{"formula": "Cs4Zn2TeS3", "sg": "Cm", "xc": "DFT-HSE06", "calculated band gap [eV]": 3.4}
{"formula": "Na2AgAuS2", "sg": "Ibam", "xc": "DFT-PBEsol", "calculated band gap [eV]": 2.1}
{"formula": "palmierite-type Sr3V2O8", "xc": "DFT-HSE06", "calculated band gap [eV]": 5.3, "measured": "band gap 3.45 eV (powder, 295 K, UV-visible diffuse reflectance)"}
{"formula": "CsNa2Bi", "sg": "Fm-3m", "xc": "DFT-HSE06", "calculated band gap [eV]": 0.7}
{"formula": "LuAsTe", "sg": "P4/nmm", "xc": "DFT-r2SCAN", "calculated band gap [eV]": 0.0}
{"formula": "BiPoF", "sg": "P3m1", "xc": "r2SCAN+rVV10", "calculated band gap [eV]": 0.7}
{"formula": "Cs2SnI2Cl2", "sg": "I4/mmm", "xc": "DFT-HSE06", "calculated band gap [eV]": 2.1, "measured": "band gap 2.62 eV"}
{"formula": "Mg2MnO3", "sg": "I4/mmm", "xc": "DFT-r2SCAN", "calculated band gap [eV]": 2.3}
{"formula": "(H3O)AsO3", "sg": "P2_1", "xc": "DFT-r2SCAN", "calculated band gap [eV]": 4.5}
{"formula": "LiCuS", "sg": "Pnma", "xc": "DD-r2SCANH with spin-orbit coupling", "calculated band gap [eV]": 2.1, "measured": "LiCuS (phase not stated): optical gap 2.5 eV (forbidden direct transition assumed, sputtered film, optical transmission and reflection)"}
{"formula": "Rb2Pb2O3", "sg": "R32", "xc": "HSE06 with spin-orbit coupling", "calculated band gap [eV]": 1.8}
{"formula": "RbAlSb2", "sg": "P42/ncm", "xc": "DFT-HSE06", "calculated band gap [eV]": 1.4}
{"formula": "LiGaSi2N4", "sg": "I-4", "xc": "DFT-HSE06", "calculated band gap [eV]": 4.6}
{"formula": "LaCe2I2Br5", "sg": "I4/mmm", "xc": "DFT-HSE06", "calculated band gap [eV]": 0.3}
{"formula": "LiVO3", "sg": "C2/m", "xc": "DFT-HSE06", "calculated band gap [eV]": 4.5, "measured": "LiVO3 (C2/c): band gap 3.1 eV (powder, 295 K, diffuse reflectance)"}
{"formula": "Ag3Ti3I14", "sg": "P1", "xc": "r2SCAN+rVV10", "calculated band gap [eV]": 0.5}
{"formula": "Li3MnSb2", "sg": "P4_2/nmc", "xc": "DFT-r2SCAN", "calculated band gap [eV]": 0.0}
{"formula": "K2CuNbS4", "sg": "Fddd", "xc": "an optimally tuned hybrid with spin-orbit coupling", "calculated band gap [eV]": 3.6}
{"formula": "Ga2HfCl6", "sg": "P-31m", "xc": "DFT-HSE06", "calculated band gap [eV]": 3.8}
{"formula": "BaTaS3", "sg": "P6_3/mmc", "xc": "DFT-PBE", "calculated band gap [eV]": 0.0}
{"formula": "BiFeO3", "sg": "Pcca", "xc": "r2SCAN+rVV10", "calculated band gap [eV]": 1.6}
{"formula": "LiYAu2As2", "sg": "P-3m1", "case": "no spin", "xc": "DFT-r2SCAN", "calculated band gap [eV]": 0.0}
{"formula": "Eu2RhPd", "sg": "Amm2", "xc": "DFT-r2SCAN", "calculated band gap [eV]": 0.0}
{"formula": "Bi2O3", "sg": "Fd-3m", "xc": "DFT-HSE06", "calculated band gap [eV]": 3.9, "measured": "Bi2O3 (α, monoclinic, P21/c): band gap 2.8 eV"}